Simulation summary

crystal & symmetry & theory & average volume per atom [Å³ per atom] & measured \\
\hline
Na₂Cu₂MgZnTe₄ & P2₁/m, No. 11 & r2SCAN & 26.2 & - \\
Sc₅PS₄ & Immm, No. 71 & r2SCAN & 17.9 & - \\
Cs₃TlLa₄Ta₄WO₂₁ & Pm, No. 6 & PBEsol & 18.0 & - \\
TlLaSi₂O₆ & C2/c, No. 15 & r2SCAN & 14.7 & - \\
CaLaMgTaO₆ & Pc, No. 7 & HSE06 & 12.3 & - \\
CsRh₁₀Al₈Te₂ & P4/mmm, No. 123 & PBEsol & 16.4 & - \\
Na2Hf8(CN2)5N8 & R-3m & r2SCAN & 12.4 & - \\
MoO3 & P63 & r2SCAN+U & 15.0 & MoO3 (Pnma): volume = 12.69 Å³/atom (diffraction) \\